Simulation summary

At the r²SCAN+rVV10 level, a configurationally random alloy of PbxRh1−xSe (x = 0.633) [Fm-3m] (remark: The cell didn't keep the structure that is given, since its atoms moved up to 1.2 Å from their sites and it was strained by 4%, so its values are those of a distorted form) shows a V/N of 24.2 Å3/atom. According to r²SCAN+rVV10, gamma-InSe [R3m] has a V/N of 29.4 Å3/atom. At the r2SCAN level, a random alloy of ScS0.733P0.267 [Fm-3m] shows a V/N of 18.0 Å3/atom. According to r2SCAN, a configurationally random alloy of NbNixCr1−xP (x = 0.5) [Pnma] has a V/N of 13.2 Å3/atom. At the r2SCAN level, Ir2BaP2 [I4/mmm] shows a V/N of 20.0 Å3/atom. Measurements on it find a volume of 19.58 Å³/atom (diffraction). At the r2SCAN level, AgTlO2 [R-3m] shows a V/N of 16.3 Å3/atom. At the r2SCAN level, a random alloy of Ta0.233Ni0.767B [Cmcm] (remark: The cell didn't keep the structure that is given, since its atoms moved up to 1.1 Å from their sites, so its values are those of a distorted form) shows a V/N of 8.9 Å3/atom. According to r²SCAN+rVV10, PtIrSr6 [Amm2] has a V/N of 36.6 Å3/atom. According to r²SCAN+rVV10, CaB2O(OH)6·2H2O [P-1] has a V/N of 7.7 Å3/atom. Experiment gives it a volume of 8.07 Å³/atom (diffraction). At the r²SCAN+rVV10 level, NbKH2Cl8 [P-1] shows a V/N of 23.9 Å3/atom. At the r2SCAN level, a random alloy of Ti1.476Zr0.524Cu [I4/mmm] shows a V/N of 16.3 Å3/atom. At the r²SCAN+rVV10 level, Nb3PoI7 [P3m1] shows a V/N of 32.7 Å3/atom.